Computed values

Formula  Space group  System  observed  Method  Remark  Result
ordered AgAlTe₁.₅Se₀.₅  No. 5  interstitial hydrogen (Hᵢ)  -  r2SCAN+rVV10 with HSE06 band edges  -  transition level (+/-) above Ev 0.81 eV; transition level (+/-) below Ec 1.26 eV
cubic SrF₂  -  neutral strontium vacancy (V(Sr)), Sr-rich conditions  -  r²SCAN  -  variation of the total magnetic moment 0.0 μB
Sr4RhTaO8  Cmmm  (021) surface, ending in half a plane of Rh over O, from the bulk band edges  -  HSE06  -  electron affinity (EA) 0.70 eV
Er₂Si₂O₇(111) slab  No. 12  top layer O, then ErO, from the bulk band edges  -  HSE06  4f levels left out  electron affinity (EA) 0.91 eV
Mo₂Ga₂C  No. 194  isolated Cu impurity  -  r²SCAN  it replaces Ga  dissolution energy at saturation 1.44 eV; misfit volume ΔV -4.2 Å³ per solute atom
Mg₂NiCu₃(0001) slab  No. 166  top layer a half-occupied layer of Mg, then 3 Cu  -  r²SCAN  -  WF 3.75 eV
CoAl₂Si₂(100) slab  No. 12  top layer 2 Al, then Si  -  r²SCAN  -  directionally averaged tensile surface stress 2.9 N/m
alpha-SnO  No. 129  oxygen vacancy next to an indium atom occupying a tin lattice site (V(O)–In(Sn))  -  r²SCAN  -  transition level (+/-) above Ev 0.30 eV
ordered Ga₀.₅Al₀.₅Te  No. 187  aluminum vacancy (V(Al)), under the most favorable growth conditions for the defect  -  r2SCAN+rVV10 with HSE06 band edges  -  formation energy at the VBM for charge state 0 1.89 eV; formation energy at the VBM for charge state -1 1.94 eV
ordered Mg₀.₅Zn₀.₅Se₀.₅S₀.₅  No. 156  selenium vacancy (V(Se)), under the most favorable growth conditions for the defect  -  r2SCAN with HSE06 band edges  further charges may be stable  formation energy (EF = Eg/2) 1.93 eV
Sc₀.₇₃₃Np₀.₂₆₇N  No. 225  random solid solution  -  r²SCAN  -  average nearest-neighbor distance d(Sc–N) 2.30 angstrom; average nearest-neighbor distance d(Np–N) 2.37 angstrom
Ba₅V₃O₁₂F  No. 176  chlorine atom occupying an oxygen lattice site (Cl(O)), crystallographic site 12i, (x, y, z) = (0.09, 0.35, 0.58)  -  HSE06  -  donor level (+/0) above Ev 3.35 eV; donor ionization energy (+/0) 2.34 eV
CaNi0.5Co1.5Ge2  I4/mmm  random alloy  -  r²SCAN  -  formation energy from the elements -0.44 eV atom⁻¹
Zr₃SiO₈  No. 121  oxygen self-interstitial (Oᵢ)  -  r2SCAN with HSE06 band edges  -  0–0 transition energy for electron capture starting from charge state +1 4.46 eV; E_rel (e⁻ capture at q = +1) 1.29 eV; vertical emission energy for radiative electron capture by the +1 state 3.17 eV; full width at half maximum of the emission band at 300 K for electron capture at charge +1 0.82 eV
C  Fd-3m  interstitial Cl, in the growth that favours it most  -  r2SCAN with HSE06 band edges  -  formation energy at the VBM for charge state +1 21.09 eV; formation energy at the VBM for charge state 0 22.98 eV; formation energy at the VBM for charge state -1 26.08 eV
fresnoite (Ba₂TiSi₂O₈)  -  neutral barium vacancy (V(Ba)), Ba-rich conditions  -  r²SCAN  -  variation of the total magnetic moment 0.0 μB
Ge4TeSe3  Pmn21  (010) surface, ending in 2 Ge over 2 Se, from the bulk band edges  -  HSE06  -  electron affinity (EA) 3.67 eV
K₃Cd₂SbO₆  No. 12  oxygen vacancy (V(O)), crystallographic site 4i, (x, y, z) = (0.27, 0, 0.69)  -  r2SCAN with HSE06 band edges  further charges may be stable  unpaired electron count at charge +2 0.00; unpaired electron count at charge +1 1; unpaired electron count at charge 0 0.00
Zr3GaC2  P63/mmc  dilute O solute on C's site  -  r²SCAN  -  dissolution energy at saturation 0.59 eV; misfit volume ΔV -3.8 Å³ per solute atom
Sr₂MgSb₂  No. 36  strontium-on-magnesium antisite (Sr(Mg)), under the most favorable growth conditions for the defect  -  r2SCAN+rVV10 with HSE06 band edges  -  formation energy (EF = Eg/2) 0.84 eV
diamond cubic Si  -  tellurium substitutional next to a sulfur substitutional (Te(Si)–S(Si))  -  HSE06  -  binding energy of the complex for EF at the VBM (positive if bound) 0.60 eV; binding energy of the complex for EF at midgap (positive if bound) 1.71 eV; binding energy of the complex for EF at the CBM (positive if bound) 1.94 eV; binding energy of the complex for neutral defects (positive if bound) 1.94 eV
3C-GaP  -  phosphorus vacancy next to a magnesium atom occupying a gallium lattice site (V(P)–Mg(Ga))  -  HSE06  -  metastable double donor level (2+/+) above Ev 0.41 eV; metastable double donor level (2+/+) below Ec 1.82 eV; metastable donor level (+/0) above Ev 0.18 eV; metastable donor ionization energy (+/0) 2.05 eV
BaSb2F12  P-1  Y on Ba's site, in the growth that favours it most  -  r2SCAN+rVV10 with HSE06 band edges  -  formation energy at the VBM for charge state +1 -3.17 eV; formation energy at the VBM for charge state -1 7.20 eV
SrGeO₃  No. 2  germanium vacancy (V(Ge)), crystallographic site 2i, (x, y, z) = (0.25, 0.79, 0.71)  -  r2SCAN with HSE06 band edges  -  double donor level (2+/+) above Ev 1.09 eV; double donor level (2+/+) below Ec 4.16 eV; donor level (+/0) above Ev 1.60 eV; donor ionization energy (+/0) 3.64 eV; acceptor ionization energy (0/-) 2.25 eV; acceptor level (0/-) below Ec 3.00 eV
MoO₃(110) slab  No. 33  top layer 2 O, then Mo₂O₃, from the bulk band edges  MoO3 (Pnma): electron affinity = 6.4 eV  HSE06  -  electron affinity (EA) 5.72 eV
Pt₅ZnAs(001) slab  No. 123  top layer a half-occupied layer of As, then 2 Pt  -  r²SCAN  -  WF 5.26 eV
orthorhombic GeS(100) slab  -  top layer Ge, then S, from the bulk band edges  GeS (orthorhombic (GeS-type, Pnma)): ionisation energy = 5.7 eV (photoemission)  HSE06  -  E_vac − E_VBM 5.11 eV
gamma-BiB₃O₆  -  self-localized hole  -  r²SCAN  -  stabilisation energy of the self-trapped state 0.61 eV; level energy relative to the VBM (E − E_VBM) 1.77 eV; strain energy of the distorted lattice 1.16 eV; hopping energy barrier E_hop 0.29 eV
Pd₃As₂S₈  No. 164  -  -  r2SCAN+rVV10  -  layer thickness z_max − z_min from atomic coordinates 9.17 angstrom; layer strain upon isolation from the bulk 0.0 %; bulk interlayer spacing 7.44 angstrom; shortest interlayer contact 3.47 angstrom
C₂H₅KN₃O₃PS₂(001) slab  No. 2  top layer H, then HS, from the bulk band edges  -  HSE06  -  E_vac − E_VBM 6.23 eV
B3 MgS(100) slab  -  top layer a half-occupied layer of Mg, then S, from the bulk band edges  -  r²SCAN  -  E_vac − E_VBM 5.76 eV
UMn2Si2  I4/mmm  (101) surface, ending in Mn over Si and, on the other side, ending in U over Mn  -  r²SCAN  -  average surface energy of the two slab faces 2.04 J/m²; directionally averaged mean tensile surface stress f -0.1 N/m